[a learned potential, at 300 K with vibrations, on a structure that the potential relaxed and DFT didn't] Cu₂SiS₃ (Cc): finite-temperature volume V at 300 K (MLIP, vibrations included) = 17.68 Å^3/atom
[a learned potential, at 300 K with vibrations, on a structure that the potential relaxed and DFT didn't] ScPd (Pm-3m): finite-temperature volume V at 300 K (MLIP, vibrations included) = 17.78 Å^3/atom [lab value: volume = 17.69 Å³/atom (diffraction)]
[a learned potential, at 300 K with vibrations, on a structure that the potential relaxed and DFT didn't] Mg₄Nb₂O₉ (P3̄c1): finite-temperature volume V at 300 K (MLIP, vibrations included) = 10.78 Å^3/atom [lab value: volume = 10.79 Å³/atom (diffraction)]
[a learned potential, at 300 K with vibrations, on a structure that the potential relaxed and DFT didn't] ZrGe₂ (Cmcm): finite-temperature volume V at 300 K (MLIP, vibrations included) = 18.09 Å^3/atom [lab value: volume = 17.78 Å³/atom (diffraction)]